MnIrCoPb (F-43m) | TPSS | volume: 15.2 Å³ per atom
Cu3AsSe4 (Amm2) | PBEsol+D3(BJ) (remark: doubtful: it includes the strain energy of another functional's geometry) | energy relative to the I-42m order: 46.82 meV/atom
In3Ga5P7Sb (Pm) | PET-OMat-S (machine-learned potential) | elastic Debye temperature: 315.9 K
Ni12Fe3Mn (P4/mmm), -0.5% uniaxial strain along [110] | MEAM (force field) | volume: 11.2 Å³ per atom
Al5Ti2 (R-3m) | EAM (force field) | shear modulus (Hill average): 21.94 GPa | Young's modulus (Hill average): 59.64 GPa | elastic constant C11: 104.8 GPa | elastic constant C12: 58.54 GPa | elastic constant C13: 49.48 GPa | elastic constant C33: 109.2 GPa
Sr2Cd3ZnGa4 (P-4m2) | PBEsol | bulk modulus: 52 GPa
Ni2Au (P-3m1) | PET-OMat-S (machine-learned potential) | shear modulus (Hill average): 50.34 GPa | Young's modulus (Hill average): 137.4 GPa | elastic constant C11: 247.3 GPa | elastic constant C12: 151.8 GPa | elastic constant C13: 116.4 GPa | elastic constant C33: 257.0 GPa
CrCs2Br6 (Fm-3m), +3% uniaxial strain along [110] | HSE06 | theoretical band gap: 0.00 eV
C14H14Cl2N2OZn (P-1), at 1 GPa | r2SCAN+D3(BJ) | lattice constant a: 7.324 Å | lattice constant b: 8.897 Å | lattice constant c: 10.40 Å | density: 1.797 g/cm³ | mean distance to the nearest neighbour: 1.232 Å | shortest distance from O to its first shell of neighbours: 1.328 Å [expt.: C14H14Cl2N2OZn (P-1): a = 7.981, b = 16.462, c = 19.508 Å (single crystal, 293 K, single-crystal X-ray diffraction, on the paper's own axes)]
C20H16Br2 (P-1), at 3 GPa | rVV10 | mean electron effective mass: 1.25 electron masses
HfSn3O8 (P2), at 6 GPa | r2SCAN | volume: 11.6 Å³ per atom
Ga2Pt4TaSc (P-6m2), at 3 GPa | r2SCAN | lattice constant a: 4.228 Å | lattice constant c: 8.469 Å | density: 14.51 g/cm³ | mean distance to the nearest neighbour: 2.607 Å | shortest distance from Pt to its first shell of neighbours: 2.516 Å | longest distance from Pt to its first shell of neighbours: 2.915 Å
C8H8N4O2 (P21/c), at 1.5 GPa | HSE06+D3 | theoretical band gap: 5.57 eV
LaAsO3 (R3m) | PBEsol | theoretical smallest direct gap: 4.134 eV
AlFeCr7Ta3 (P3m1) | HSE06 | density of states within about 0.4 eV of the Fermi level: 0.583 states/eV per atom
Zn17Y2 (R-3m) | MS-B86bl | density of states within about 0.4 eV of the Fermi level: 0.229 states/eV per atom
cubic Mn3Ga (Fm-3m), +2% biaxial strain in the (111) plane | r2SCAN (remark: doubtful) | energy relative to the unstrained cell: 7.262 meV/atom | mean in-plane stress, positive in tension: 4.421 GPa
ordered Cd0.125Zn0.875 (Fm-3m) | r2SCAN | formation energy: 0.08 eV per atom
TiLaP2 (R-3m) | HSE06 | theoretical band gap: 0.00 eV
Al5Cu3NiPt (P4mm) | r2SCAN (remark: without LO-TO splitting) | highest zone-center phonon frequency: 375 cm⁻¹
cobalt oxyfluoride (CoOF) (P41212), spins parallel | HSE06 | largest spin moment on one atom: 1.735 μB
Co4CuV5 (P4/mmm) | PET-OMat-S (machine-learned potential) | bulk modulus: 193 GPa
ordered Rb0.5K0.5P3 (P4/nbm) | HSE06 | energy relative to the I422 order: -1.740 meV/atom
TiGeO4 (P-4m2) | PBEsol (remark: doubtful) | hole mass (harmonic mean over directions): 1.715 m_e